Simulation summary

With r2SCAN meta-GGA, we obtain for YZrV2Si2 (P4mm) an energy of formation of -0.67 eV per atom.
Experiment gives MgGa2Se4 (I-4) a band gap of 2.96 eV (defect chalcopyrite-like, tetragonal, powder, 300 K, UV-Vis-NIR diffuse reflectance). With HSE06 hybrid DFT, we obtain for magnesium gallium selenide (No. 82) a calculated band gap of 2.97 eV.
Calculations on LaNi4Sn2 (No. 136) with r2SCAN meta-GGA yield a volume of 17.2 Å³ per atom.
With r2SCAN meta-GGA, we obtain for SrBeS2 (No. 122) a shear modulus of 27 GPa and a Young's modulus of 70 GPa.